Within RPBE, rock-salt YSb [Fm-3m] (remark: without dispersion, so weakly bound layers or chains may lie too far apart) is found to have a lattice constant a of 6.263 Å. Experiment gives it a = 6.165 Å (NaCl type). Within PBEsol, zincblende AlN with 6.25% Si and 2.08% charge-compensating vacancies on the cation sublattice (stress-free, one quasi-random Al44Si3N48 cell) (remark: not checked against measurements) is found to have a lattice constant a of 4.365 Å. Within r²SCAN, ZnO in the NaCl (B1) structure containing 8.33% lithium and 8.33% indium on the metal sites (stress-free, one quasi-random Zn40Li4In4O48 cell) (remark: not checked against measurements) is found to have a lattice constant a of 4.293 Å. Within LDA, polar orthorhombic (Pca21) Hf0.5Zr0.5O2 with Co on 3.12% of the cation sites and compensating vacancies on 1.56% of the O sites (stress-free, one quasi-random Zr16Hf15CoO63 cell) (remark: not checked against measurements) is found to have a lattice constant a of 5.188 Å, a lattice constant b of 4.994 Å and a lattice constant c of 5.023 Å. rock salt GaN with Sc on 41.7% of the cation sites (stress-free, one quasi-random Ga28Sc20N48 cell) was studied in r2SCAN+rVV10, where its lattice constant a equals 4.340 Å. Zn+V co-substituted AlN in the zinc blende structure (cation site fractions: Zn 16.7%, V 8.33%) (stress-free, one quasi-random Al36Zn8V4N48 cell) was studied in PBEsol (remark: not checked against measurements), where its lattice constant a equals 4.416 Å. wurtzite AlN doped with B (8.33% of all cation sites), with the dopants filling adjacent c-planes in sequence (stress-free, Al44B4N48 cell) was studied in r²SCAN (remark: not checked against measurements), where its lattice constant a equals 3.075 Å and its lattice constant c equals 4.909 Å. wurtzite Ga0.75Sc0.25N with Al on 50% of the cation sites (stress-free, one quasi-random Al24Sc12Ga12N48 cell) was studied in r2SCAN+rVV10, where its lattice constant a equals 3.236 Å and its lattice constant c equals 5.065 Å. Within PBEsol, polar o-HfO2 with 6.25% of the cations replaced by Gd and 1.56% of the O sites left vacant as compensation ((001) film at -2% biaxial strain, one quasi-random Hf30Gd2O63 cell) (remark: not checked against measurements) is found to have a lattice constant a of 5.142 Å, a lattice constant b of 4.935 Å and a lattice constant c of 5.145 Å. layered hexagonal (held flat) Al0.67Sc0.33N with La on 16.7% of the cation sites (clamped to the wurtzite phase's (0001) plane at +2% biaxial strain, one quasi-random Al24Sc16La8N48 cell) was studied in PBEsol (remark: not checked against measurements), where its lattice constant a equals 3.488 Å and its lattice constant c equals 4.661 Å. Within LDA, rutile-phase TiO2 containing 2 Al in place of Ti and 1 vacant O site per 16 formula units (lowest arrangement found, (001) film at +1% biaxial strain, space group Fmm2, the ideal rutile cell's axes a ≤ b) (remark: not checked against measurements; the rutile cell can't hold a distortion that may lower it) is found to have a lattice constant a of 4.582 Å, a lattice constant b of 4.582 Å, a lattice constant c of 2.894 Å, a volume per formula unit of 30.37 Å³ and a largest deviation of a cell angle from 90° of 1.1 degrees. PdBi2 [I4/mmm] was studied in r²SCAN (remark: without dispersion, so weakly bound layers or chains may lie too far apart; the lattice has imaginary phonons at 295 K in one or more functionals), where its lattice constant a equals 3.383 Å and its lattice constant c equals 13.242 Å. Experimentally, it has a = 3.369, c = 12.98 Å (tetragonal beta phase, single crystal, X-ray diffraction).